DFT results

CH7N7O4 in Pc, #7 by rVV10 -> volume 9 Å³/atom; vs experiment: volume = 9.59 Å³/atom (293 K, diffraction)
In2TeSe in Fmmm, #69, -2.25% biaxial strain in the (010) plane by HSE -> volume 30 Å³/atom
HfTiZr2O2 in P1, #1, at 3 GPa by r²SCAN -> volume 15 Å³/atom
MoWCo4Ni2 in Cmmm, #65 by MACE-MPA-0 (machine-learned potential) -> volume 12 Å³/atom
Pt5SnP in P4/mmm, #123 by GGA-PBEsol -> volume 16 Å³/atom
Mg2YBiO6 in R3, #146 by r²SCAN -> volume 12 Å³/atom
Cs2O8IBr in I-4m2, #119 by r²SCAN -> volume 21 Å³/atom
Fe6SnSi in P4/mmm, #123, +3.6% uniaxial strain along [110] by MACE-MPA-0 (machine-learned potential) -> volume 13 Å³/atom